Simulation summary

| crystal | space group | system | method | cell volume per atom [Å3/atom] | lab value |
|---|---|---|---|---|---|
| Ba2YRuO6 | Fm-3m | - | r²SCAN | 14.6 | volume = 14.50 Å³/atom (diffraction) |
| AgFe$_{3}$O$_{6}$ | C2/m, no. 12 | - | r²SCAN+U | 12.5 | - |
| Mg3GaN3 | R3m | - | r²SCAN | 12.1 | - |
| Rb$_{3}$SbBrCl$_{5}$ | P1, no. 1 | non-spin-polarized | r²SCAN+rVV10 | 35.2 | - |
| YAgTe$_{2}$ | Fd$\bar{3}$m, no. 227 | - | r²SCAN | 29.4 | - |
| La$_{12}$Lu$_{3}$Ni$_{2}$ | I4/mmm, no. 139 | - | r²SCAN | 32.9 | - |
| MgSn$_{2}$F$_{6}$ | C2, no. 5 | - | r²SCAN+rVV10 | 15.0 | - |
| Hf$_{2}$Fe | Fd$\bar{3}$m, no. 227 | - | r²SCAN | 18.3 | volume = 18.29 Å³/atom (diffraction) |
| Mn$_{2}$SnO$_{6}$ | C2/m, no. 12 | - | r²SCAN+U | 10.9 | - |
| Be$_{3}$P$_{2}$ | I$\bar{4}$2d, no. 122 | non-spin-polarized | r²SCAN | 13.2 | - |
| Ba(SCN)Cl | P2$_{1}$/m, no. 11 | - | r²SCAN | 23.6 | volume = 23.32 Å³/atom (diffraction) |
| KIrIn$_{5}$ | P4/mmm, no. 123 | - | r²SCAN | 24.7 | - |